First-principles data

Mg5S4Se [Imm2]
functional: SevenNet-0+D3(BJ) (machine-learned potential)
average volume per atom: 22.9 Å³/atom

NbSnS2 [P6_3/mmc], P = 1.5 GPa
functional: PET-OMAD-S (machine-learned potential)
average volume per atom: 20.0 Å³/atom
measured: NbSnS2 (P63/mmc) at ambient pressure: volume = 20.78 Å³/atom (diffraction)

Y2Al3N5 [R-3m]
functional: PBEsol
average volume per atom: 10.7 Å³/atom

HfTi2NbN4 [P4mm], biaxially strained by -1.5% in the (100) plane
functional: PET-MAD-S 1.6 (machine-learned potential)
average volume per atom: 10.3 Å³/atom

Cr3Co3Ir2 [P-6m2], +1.6% biaxial strain in the (0001) plane
functional: PET-MAD-S 1.6 (machine-learned potential)
average volume per atom: 11.8 Å³/atom

FePtPdNi [Pmmm]
functional: PET-OMat-S (machine-learned potential)
average volume per atom: 13.6 Å³/atom

high quartz (SiO2)
functional: PBE
average volume per atom: 14.2 Å³/atom
measured: volume = 13.23 Å³/atom (diffraction)

Al2AsBi [P3m1]
functional: PBEsol+D3
average volume per atom: 27.1 Å³/atom

Be2Cr2Co [Pnnm]
functional: PBE
average volume per atom: 9.9 Å³/atom

Ba3ZrHf2O9 [P4/mmm]
functional: PBEsol
average volume per atom: 14.5 Å³/atom

Zr2Ag [Cmcm]
functional: PBE
average volume per atom: 20.9 Å³/atom
measured: Zr2Ag (I4/mmm): volume = 21.08 Å³/atom (diffraction)

CuAu-ordered InGaSb2
functional: r2SCAN+D3(BJ)
average volume per atom: 31.4 Å³/atom

TaNbN2 [Pm], [100] axis strained uniaxially by +1%
functional: r2SCAN
average volume per atom: 11.5 Å³/atom

ZrSiC2 [P6_3mc], biaxially strained by -3% in the (10-10) plane
functional: PBEsol
average volume per atom: 12.7 Å³/atom

Hf3Nb3C4 [P3m1]
functional: MACE-MPA-0 (machine-learned potential)
average volume per atom: 14.3 Å³/atom

HfWSe8 [P422]
functional: MACE-MPA-0 (machine-learned potential)
average volume per atom: 23.7 Å³/atom

LiInSe2 [I4/mcm]
functional: RPBE
average volume per atom: 25.5 Å³/atom

CdZn2Te3 [P3m1]
functional: PBE
average volume per atom: 31.7 Å³/atom

famatinite Cu3SbS4, biaxially strained by +1.5% in the (001) plane
functional: r2SCAN
average volume per atom: 19.6 Å³/atom
measured: unstrained Cu3SbS4 (I-42m): volume = 19.55 Å³/atom (diffraction)

CaCu5-type LaCo5 [P6/mmm]
functional: PET-OMat-S (machine-learned potential)
average volume per atom: 14.5 Å³/atom
measured: volume = 14.96 Å³/atom (diffraction)

ScInSe3 [I-4m2], biaxially strained by +1.5% in the (001) plane
functional: PET-OMAD-S (machine-learned potential)
average volume per atom: 26.4 Å³/atom

Mn2AlSb [P2_1], [001] axis strained uniaxially by -1%
functional: PBE
average volume per atom: 15.2 Å³/atom

GaAlN2 [R-3m], P = 12 GPa
functional: PBEsol
average volume per atom: 8.5 Å³/atom

Cr3Se4 [C2/m], spins alternating (010) planes
functional: PBEsol
average volume per atom: 17.6 Å³/atom